Computed values

We ran PBE+D3(BJ) on TaWSe₂Te₂ (P6̄m2) and found that its V/N is 22.5 Å^3/atom.
When Mn2Sb (P4/nmm) is measured, the volume is 18.17 Å³/atom (diffraction). We ran PBE on tetragonal Mn2Sb (P4/nmm) and found that its V/N is 16.6 Å^3/atom.
We ran PW91 on ordered Ga₀.₂₅Al₀.₇₅S (I4̄2m) and found that its electronic density of states near the Fermi level (within about 0.2 eV) is 0.069 states/eV per atom.
Experimentally, unstrained CdTe (F-43m) has a highest zone-centre phonon of 141 cm⁻¹ (Raman scattering). When zinc-blende cadmium(II) telluride ((001) plane strained biaxially by -1%) is calculated with Stillinger-Weber (force field) (remark: without LO-TO splitting), the highest phonon wavenumber at q = 0 (without LO–TO splitting) is 206 cm-1.
We ran MACE-MPA-0+D3(BJ) (machine-learned potential) on PtSnS₄ (P2/m) ((001) plane strained biaxially by -0.75%) and found that its V/N is 20.2 Å^3/atom.
Experimentally, unstrained FeTiO3 (R-3) has a volume of 10.53 Å³/atom (diffraction). We ran MACE-MPA-0 (machine-learned potential) on ilmenite FeTiO₃ (R3̄) ((0001) plane strained biaxially by +2.4%) and found that its V/N is 11.2 Å^3/atom.
We ran HSE06@PBE on SnGeSi₄ (Imm2) ((001)-plane biaxial strain: +1.5%, cell clamped out of plane) and found that its theoretical minimum direct energy gap is 0.824 eV.
When ScSbO₄ (I4₁/amd) is calculated with PBEsol, the theoretical bandgap energy is 2.04 eV.
Experimentally, AlCoCr2 (F-43m) has a = 5.784 Å (room-temperature XRD). When AlCoCr₂ (F4̄3m) is calculated with PBE (remark: doubtful), the lattice parameter a is 5.728 angstrom, the D_calc is 6.710 g/cm^3 and the average nearest-neighbor distance is 2.481 angstrom.
We ran r2SCAN+rVV10 on a sheet of CaPb3I8 and found that its conduction band minimum below the vacuum level is 3.48 eV.
When Al₄CuRu (P2₁/m) (uniaxial strain ε = -3% along [001]) is calculated with r2SCAN, the electronic density of states near the Fermi level (within about 0.4 eV) is 0.383 states/eV per atom.
We ran PET-OMat-S (machine-learned potential) on NiPd₃Co₂Fe₂ (P2/m) ((001) plane strained biaxially by +1.6%) and found that its elastic strain energy is 6.785 meV/atom and its mean in-plane normal stress in the tension-positive convention is 5.079 GPa.
We ran PBE on GaZnYO₄ (R3m) and found that its electron effective mass m* is 0.34 m0.
We ran HSE06 on a sheet of GeSe (+1.5% biaxial strain in its plane) and found that its conduction band minimum below the vacuum level is 3.30 eV.
We ran WC on Zn₂MgS₂Se (P3m1) ((0001) plane strained biaxially by -1.5%) and found that its theoretical bandgap energy is 1.45 eV.
We ran HSE06@PBE on a 2D form of diantimony tritelluride and found that its ionization potential (IP) is 5.21 eV.
We ran GFN1-xTB (tight binding) on Al₂GaAs₂P (Cm) (uniaxial strain ε = +2.4% along [100]) and found that its V/N is 22.4 Å^3/atom.
When In₂PI (P3m1) ((0001) plane strained biaxially by +1.6%) is calculated with PBE+D3(BJ), the theoretical bandgap energy is 0.00 eV.
We ran PBE on ordered GeS₁.₇₅Se₀.₂₅ (R3m) and found that its D_calc is 3.991 g/cm^3, its average nearest-neighbor distance is 2.445 angstrom, its lattice parameter a is 7.076 angstrom, its unit-cell parameter c is 17.09 angstrom and its mean distance d_avg of the 6 nearest atoms from the Ge site is 2.458 angstrom.
When a 2D form of Sc₂SSeTe is calculated with r2SCAN (remark: doubtful), the ionization potential (IP) is 5.99 eV.
When Al7Ga2P3As6 (Cm) (-1.5% uniaxial strain along [100]) is calculated with GLLB-SC, the theoretical minimum direct energy gap is 2.704 eV.
We ran r2SCAN+rVV10 on Ta6ZrC7 (Immm) and found that its electronic density of states near the Fermi level (within about 0.4 eV) is 0.289 states/eV per atom.
When TlInSe2 (I4/mcm) is measured, the smallest direct gap is 1.36 eV (TlSe type, single crystal, forbidden direct transition, extrapolated to zero pressure, optical absorption). We ran HSE06 on tetragonal thallium indium selenide and found that its theoretical minimum direct energy gap is 1.210 eV.
We ran PBEsol on HfSnSi₂O₈ (Cm) and found that its electron effective mass m* is 0.40 m0.
When Pb5Se3Te2 (C2/m) (-2.4% biaxial strain in the (0001) plane) is calculated with PBEsol, the elastic strain energy is 7.721 meV/atom and the mean in-plane normal stress in the tension-positive convention is -1.730 GPa.
We ran PBE on NbV₂RuO₈ (Cm) (uniaxial strain ε = +2.25% along [001]) and found that its electronic density of states near the Fermi level (within about 0.4 eV) is 0.329 states/eV per atom, its spin polarisation in the vicinity of the Fermi level is 49.19 % and its maximum site-projected spin moment is 0.819 μ_B.
When TaNbRu2 (P4mm) (at 2 GPa) is calculated with PBEsol, the lattice parameter a is 3.022 angstrom, the unit-cell parameter c is 27.07 angstrom, the D_calc is 12.79 g/cm^3, the average nearest-neighbor distance is 2.682 angstrom, the minimum first-shell distance around Ta is 2.634 angstrom and the largest Ta–ligand distance in the first coordination shell is 3.389 angstrom.
When Ni2GeSi (Pmn21) (-1.5% biaxial strain in the (001) plane) is calculated with PBE (remark: doubtful), the electronic density of states near the Fermi level (within about 0.2 eV) is 0.329 states/eV per atom and the elastic strain energy is 3.964 meV/atom.
We ran PET-OMat-S (machine-learned potential) on CoRuB (Fmmm) and found that its G_VRH is 73.94 GPa, its Hill-averaged Young's modulus is 202.5 GPa, its Poisson's ratio (Hill) is 0.369, its v_L (polycrystal) is 6.184 km/s, its polycrystalline shear wave velocity is 2.814 km/s and its elastic Debye temperature θ_D is 436.5 K.
When AlAgAs₂P₂ (C2) (at 1 gigapascals) is calculated with PBEsol, the lowest zone-center optical phonon frequency (negative if imaginary) is 41.40 cm-1.
We ran AM05 on ordered Zn₀.₂₅Cd₀.₇₅Se₀.₅Te₀.₅ (P3m1) (remark: without LO-TO splitting) and found that its highest phonon wavenumber at q = 0 (without LO–TO splitting) is 199 cm-1.
We ran PET-OMat-S (machine-learned potential) on MoNb5CN5 (P3m1) (at 8 GPa) and found that its V/N is 10.8 Å^3/atom.